First-principles data

Compound  Symmetry  System  Method  Remark  Theoretical bandgap energy [eV]  expt.
trigonal SnSi$_2$Ge$_3$  P3m1, trigonal  (11-20) surface plane, 8.0 Å film, hydrogen-capped  DFT-LDA  -  1.09  -
rhombohedral Mg$_3$Zn$_2$O$_5$  R-3m, rhombohedral  -  hybrid DFT (HSE06)  -  4.43  -
chalcopyrite-type zinc tin phosphide  -  -  HSE06@PBE  -  1.66  band gap 1.68 eV
cubic YLu$_3$Ni$_4$Sb$_4$  P-43m, cubic  -  hybrid DFT (HSE06)  doubtful: the run may have ended in a false, metastable or unconverged electronic or spin state  0.40  -
diamond (carbon)  -  -  DFT (PBE)  -  4.50  band gap 5.5 eV (diamond)
rock-salt tin monotelluride  Fm-3m, cubic  (001) surface plane, 6.3 Å film  DFT (r2SCAN)  -  0.84  bulk SnTe (rock salt, Fm-3m): band gap 0.18 eV
geikielite (magnesium metatitanate)  -  -  LDA+U  -  3.81  band gap 3.7 eV (geikielite)
CsRbFCl  P4mm  (110) surface, 9.5 Å film  DFT-LDA  -  4.54  -
monoclinic La$_2$Au$_6$SnSiAl$_2$  C2/m, monoclinic  -  DFT (r2SCAN)  -  0.00  -
rhombohedral Ga$_2$TeSe  R3m, rhombohedral  2D sheet, 3 layers  HSE06@PBE  -  1.18  GaTe0.5Se0.5 (alloy, monoclinic, C2/m): band gap 1.8 eV (nanostructure, photoluminescence)
trigonal K$_3$NaTe$_2$O$_8$  P-3m1, trigonal  -  HSE03  -  4.15  -
β-lutetium pyrosilicate  -  (110) surface plane, 10.7 Å film  BLYP  -  4.12  bulk Lu2Si2O7 (C2/m): optical gap 7.15 eV (10 K, exciton peak in synchrotron VUV luminescence excitation)